| Formula | Symmetry | Case | Method | Remark | Result | expt. |
|---|---|---|---|---|---|---|
| GaSe | P-6m2 | gold substitutional on selenium (AuSe) (site 2 of 2), site fraction 1/16 | DSH | doubtful | calculated widest band gap in the vicinity of the Fermi level 0.579 eV; total magnetic moment per cell 0.500 Bohr magnetons; highest spin magnetic moment among all atomic sites 0.061 Bohr magnetons | undoped GaSe (P-6m2): band gap = 1.98 eV (modulated reflectance at room temperature) |
| SrCa2Au | P4/mmm | - | DFT-r2SCAN | - | lattice parameter along the a axis 3.740 Å; unit-cell edge length c 9.966 Å | - |
| KHS | R3m | (11-20) face, slab thickness = 4.9 Å | DFT (LDA) | - | CBM depth below vacuum 2.19 eV | - |
| In6AlAs6Sb | R3m | neutral hydrogen interstitial defect (H(i)), 42 atoms per supercell | DFT-PBEsol | doubtful: it relaxed to a cell whose proportions differ from the given one's by over 8% | calculated energy gap between occupied and unoccupied states 0.000 eV | - |
| SrCuCo2F8 | Cmmm | (100) face, slab thickness = 10.2 Å | r²SCAN+rVV10 | - | E_vac − E_VBM 5.83 eV | - |
| Cd2SeTe | P3m1 | neutral cadmium vacancy (VCd) (next to 1 Se and 3 Te), 36 atoms per supercell | DFT-HSE06 | doubtful: the run may have ended in a false, metastable or unconverged electronic or spin state | calculated widest band gap in the vicinity of the Fermi level 1.064 eV; calculated energy gap between occupied and unoccupied states 0.000 eV | - |
| HfZrAg | I4mm | (100) face, slab thickness = 6.4 Å | DFT-r2SCAN | - | near-Fermi-level density of states (DOS, window half-width ≈ 0.2 eV) 1.127 states/eV per atom | - |
| V4Pt5Au | P4/mmm | (110) surface, 7.6 Å film | DFT-HSE06 | doubtful: it includes the strain energy of another functional's geometry | surface energy per unit area 2.54 J/m2 | - |